Simulation summary

| Formula | Space group | Case | Functional | Remark | Result | expt. |
|---|---|---|---|---|---|---|
| rhodium on (110)-oriented GaP capped with 3 atomic layers of silicon | - | - | PBEsol | - | log10 of the midgap density of states 13.26 per eV and cm²; work of separation W_sep 2.81 J/m2 | - |
| NbO2Cl | P2_1/m | - | HSE06 | - | calculated direct band gap 4.12 eV | - |
| CdCl2 | R-3m | - | DD-RSH-CAM with spin-orbit coupling | - | calculated band gap E_g 6.58 eV | band gap 6.4 eV (single crystal, near-normal-incidence reflectance) |
| 1% compressively strained H–Si6–H film with a sheet electron concentration of 1.5 × 10¹³ cm⁻² | - | - | Our DFT code (LDA, rigid bands) | - | energy-gap Stark shift -74 meV | - |
| InCdBr3 | Pnma | - | r2SCAN+rVV10 | - | volume 29.4 Å^3/atom | - |
| Al4MgAs4 | P-3m1 | - | r2SCAN | - | volume 22.1 Å^3/atom | - |
| Al2Mg3O6 | C2/m | (10-1) facet | r2SCAN | - | ionization potential (IP) 5.59 eV | - |
| GdRb4Cs3O5 | P1 | - | r2SCAN | - | formation enthalpy -1.62 eV atom⁻¹ | - |
| Cd2Rh3Ge | Cmmm | - | r2SCAN | - | crystallographic density D_x 10.87 g/cm^3; E_compound − E_competing phases -22 meV atom⁻¹; E_coh 4.07 eV atom⁻¹; total density of states (TDOS) at E_F 0.29 per eV per atom | - |
| AlGa2Cu2 | P-3m1 | (01-11) facet | r2SCAN | - | WF 4.32 eV | - |
| SnNa2Cl6 | R3 | - | r2SCAN | - | crystallographic density D_x 2.60 g/cm^3; E_compound − E_competing phases -36 meV atom⁻¹; E_coh 3.06 eV atom⁻¹ | - |
| Na2CaSb4O12 | R-3 | - | r2SCAN | - | net spin moment 0.00 μB per atom | - |
| half-Heusler BiNiY | - | - | r2SCAN+rVV10 | - | formation enthalpy -0.77 eV atom⁻¹ | - |
| GaP with Zn impurities at 10^17.24 cm⁻³, grown at 650 °C under conditions corresponding to 0.5 on a scale from anion-poor (0) to anion-rich (1) | - | - | VASP (PBEsol with hybrid band edges) | in holes, at the solubility limit | log10 of the doping limit in cm⁻³ 18.53 | - |
| Si: silicon with 1 Li and 1 H added, and 1 Si removed, in charge state −2, structure 64b2a2 | - | - | Our DFT code (PBEsol) | - | E − E_initial -0.72 eV | - |
| TiZrO2 | P-6 | - | HSE06 | - | calculated band gap E_g 0.00 eV | - |
| W2InRbO8 | P-3m1 | - | r2SCAN+U, scaled to measurement | - | Mn⁴⁺ ²E emission energy (r2SCAN+U) 1.73 eV | - |
| Na5C2H3Cl5 | P2/m | - | r2SCAN | - | calculated band gap E_g 5.40 eV | - |
| AlTi2N MAX phase | - | - | r2SCAN | - | net spin moment 0.00 μB per atom | - |
| Ba3GeO5 | I4/mcm | - | r2SCAN | - | volume 17.3 Å^3/atom | - |
| 3R-Lu2CCl2 | - | - | r2SCAN+rVV10 | - | formation enthalpy -1.88 eV atom⁻¹ | - |
| MnNa2TeO6 | R3 | - | r2SCAN+U | - | formation enthalpy -1.76 eV atom⁻¹ | - |
| HfO2: the (−111) surface of monoclinic HfO2 with 4 H added and 1 O removed, structure 49bf69 | - | - | Our DFT code (PBEsol) | - | E − E_initial -0.42 eV | - |
| Al5Be4B11O28 | P2 | - | r2SCAN | - | formation enthalpy -2.85 eV atom⁻¹ | - |